First-principles data

KMnCO<sub>3</sub>F [P-6c2] / GW (G0W0 from r2SCAN) (remark: not the ground state) / theoretical largest E<sub>g</sub> near the Fermi energy 5.163 eV / theoretical E<sub>LUMO</sub> − E<sub>HOMO</sub> 5.163 eV
h-yttrium indium oxide, Pb<sub>In</sub>, 1 out of 6 / HSE12s (remark: doubtful: the cell isn't fully relaxed) / theoretical largest E<sub>g</sub> near the Fermi energy 1.631 eV / theoretical E<sub>LUMO</sub> − E<sub>HOMO</sub> 0.743 eV / M<sub>tot</sub> per cell 1 μ_B / largest local spin magnetic moment μ<sub>spin</sub> 0.226 μ_B [lab value: undoped YInO3 (P63cm): band gap 3.8 eV (powder, diffuse reflectance edge)]
orthorhombic cadmium orthostannate, Cr<sub>Sn</sub>, 1 out of 4 / DD-r2SCANH (remark: doubtful: the run may have ended in a false, metastable or unconverged electronic or spin state) / theoretical largest E<sub>g</sub> near the Fermi energy 1.549 eV / theoretical E<sub>LUMO</sub> − E<sub>HOMO</sub> 0.000 eV / largest local spin magnetic moment μ<sub>spin</sub> 2.417 μ_B
Ba<sub>2</sub>YAuO<sub>6</sub> [Fm-3m], neutral Y<sub>Au</sub>, calculated in a cell of 40 atoms / HSE06 hybrid DFT (remark: doubtful) / theoretical largest E<sub>g</sub> near the Fermi energy 2.957 eV